DFT results

orthorhombic Na<sub>2</sub>GeO<sub>3</sub> (Cmc2<sub>1</sub>, no. 36), under biaxial strain of -3% in the (001) plane by PET-OMat-S (machine-learned potential) → atomic volume 14.0 Å³ per atom; vs measured: unstrained Na2GeO3 (Cmc21): volume = 13.83 Å³/atom (diffraction)
rhombohedral SnSTe (R3m, no. 160) by PBE+D3(BJ) → atomic volume 25.5 Å³ per atom
tetragonal Cs<sub>2</sub>CrCl<sub>4</sub> (I4/mmm, no. 139) by DFT (LDA) → atomic volume 28.0 Å³ per atom
LiInC12 (P6/mmm) by DFT-PBE (remark: doubtful: it relaxed to a cell whose proportions differ from the given one's by over 8%) → atomic volume 12.4 Å³ per atom